Simulation summary

Compound  Symmetry  System  Method  Remark  Result  experimental value
cubic UO3 (uranium(VI) oxide)  Pm-3m  -  r²SCAN+D4  -  calculated band gap 1.84 eV  band gap = 2.17 eV (experimental value quoted from Idriss)
NaTe2O6  P2  -  r²SCAN, of the electrons alone, at long wavelengths  -  refractive index 1.890; birefringence 0.447  -
K2NiF6  Fm-3m  -  r²SCAN+rVV10  -  density 3.33 g/cm³; cohesive energy 3.87 eV/atom  -
rhombohedral BiPd2I2 (bismuth palladium iodide)  R3m  -  DFT-PBE  -  formation energy -0.31 eV/atom  -
monoclinic BeClI  C2/c  temperature: 300, bands: hse06, doping: 19  Boltzmann transport with scattering in proportion to the density of states (r²SCAN's bands fitted to HSE06's, with spin-orbit coupling)  -  Seebeck coefficient with 10¹⁹ electrons per cm³ at 300 K, with scattering in proportion to the density of states -192 μV/K; Seebeck coefficient with 10¹⁹ holes per cm³ at 300 K, with scattering in proportion to the density of states 241 μV/K  -
rhombohedral MgNiO3 (magnesium nickel oxide)  R-3  -  DFT-r2SCAN  -  density 4.68 g/cm³; energy above competing phases 16 meV/atom; cohesive energy 4.72 eV/atom  -
NaZnNb3O9  R-3  -  DFT-HSE06  -  calculated least direct gap 4.89 eV  -
orthorhombic NaInTi2O6 (sodium indium titanium oxide)  Pmc2_1  -  DFT-r2SCAN  -  formation energy -2.75 eV/atom  -
Sr3Cu2(CN2)N2  P-4m2  -  DFT-r2SCAN  -  formation energy -0.67 eV/atom  -
triclinic F3N3O2Zr4  P1  -  the Bethe-Salpeter equation (on r²SCAN's bands)  -  binding energy of the lowest singlet exciton by the Bethe-Salpeter equation 0.573 eV; height of the first bright exciton above the lowest singlet 0.000 meV; total oscillator strength of the first bright exciton 0.91 per nm³; best-polarised oscillator strength of the first bright exciton 2.7 per nm³; height of the lowest singlet exciton above the lowest triplet 62.2 meV  -
monoclinic LiN3 (lithium azide)  C2/m  -  DFT-HSE06  -  calculated least direct gap 5.52 eV  -
hexagonal CsSnP (cesium tin phosphide)  P6_3mc  -  rev-vdW-DF2  -  density 4.68 g/cm³; energy above competing phases 9 meV/atom  -
tetragonal AsBa4BiO  I4mm  -  r²SCAN+rVV10  -  volume 35.1 Å³/atom  -
Sc2UO6  P-31m  -  DFT-r2SCAN  -  net magnetic moment 0.00 μB/atom  -
rhombohedral BrCuSb  R-3m  -  r²SCAN+rVV10  -  calculated least direct gap 0.91 eV  -
BiNbO4  P2/c  -  r²SCAN, averaged at 300 K  -  mean hole mass 0.92 mₑ  -
NaCu2Se2  P42/m  wavelength: 633, thickness: 10  DFT-r2SCAN  -  chroma C* 3; share of sunlight that a flat surface absorbs 69 %; transmittance of daylight through a film 10 nm thick 72 %; width of the hyperbolic range of photon energy 0.68 eV; contrast of the reflectance between polarisations at 633 nm 3 points  -
tetragonal Li-Sc-Zr-Pt compound Li2Sc2Zr2Pt5  I4/mmm  -  r²SCAN, from the optical spectrum  -  plasma energy of the free electrons 4.59 eV  -
orthorhombic CF2Lu2Ru  Immm  -  r²SCAN+rVV10, for the best-conducting or the mean polarisation  -  photon energy at which transitions between bands give an ε2 of 1 for the best-conducting or the mean polarisation 1.43 eV; energy of the lowest plasmon for the best-conducting or the mean polarisation 15.97 eV  -
cubic Hf-Mo compound HfMo2  Fd-3m  -  anisotropic Eliashberg theory in PBEsol  -  superconducting temperature by anisotropic Eliashberg theory 0.0 K  HfMo2 (hP24 (Ni2Mn type), P63/mmc): superconducting temperature = 0.05 K
AgHgGaTe3  Cc  -  HSE06+D3  -  calculated band gap 0.75 eV  -
monoclinic CsO8P2Ta  P2_1/m  gap: G0W0  the Bethe-Salpeter equation (on r²SCAN's bands, from G0W0's gap)  -  calculated photon energy of the first bright exciton (counted from G0W0's gap) 4.93 eV  -
Li2BiCuCl6  R3  -  r²SCAN+rVV10  -  density 3.79 g/cm³; energy above competing phases 26 meV/atom; cohesive energy 3.22 eV/atom  -
tetragonal Ba2WO5 (barium tungsten oxide)  P4mm  -  DFT-r2SCAN  -  density 6.27 g/cm³; energy above competing phases 95 meV/atom; cohesive energy 6.14 eV/atom  -
orthorhombic LiLuC (lithium lutetium carbide)  Pnma  -  r²SCAN+D4  -  formation energy -0.27 eV/atom  -
trigonal Na5AgTe3 (sodium silver telluride)  P3m1  -  r²SCAN+rVV10  -  volume 29.7 Å³/atom  -
orthorhombic Hf-Re-Tc compound HfReTc  Imma  compare: mixture  BEEF-vdW against the same mixture  -  energy in BEEF-vdW above the mixture of its competing phases 38 meV per atom  -
Li2OsIr4Zn  P-6m2  -  DFT-r2SCAN  -  formation energy -0.11 eV/atom  -
trigonal LaCuZnAs2 (lanthanum copper zinc arsenide)  P3m1  -  r²SCAN+rVV10  -  density 6.64 g/cm³; energy above competing phases 7 meV/atom; cohesive energy 4.08 eV/atom  -
CrB-type PtTh  -  -  DFT-r2SCAN  -  net magnetic moment 0.00 μB/atom  -
rhombohedral CaCN2 (calcium cyanamide)  R-3m  -  rev-vdW-DF2  -  calculated band gap 3.47 eV  -
rhombohedral Na2BiCuCl6 (sodium bismuth copper chloride)  R3  -  r²SCAN+rVV10  without LO-TO splitting  highest zone-center phonon frequency 269 cm-1  -